3R-MoS2 (R3m), +0.8% uniaxial strain along [11-20] | DFT (LDA) | hole mass (harmonic mean over directions): 0.621 m_e | energy relative to the unstrained cell: 0.765 meV/atom | uniaxial stress, positive in tension: 1.797 GPa; vs experiment: unstrained MoS2 (2H, P63/mmc): hole mass 0.8 m_e (in the basal plane, 20 K, ARPES)
tetragonal Na3TaO8 (I-42m) | DFT-r2SCAN (remark: doubtful) | hole mass (harmonic mean over directions): 5.059 m_e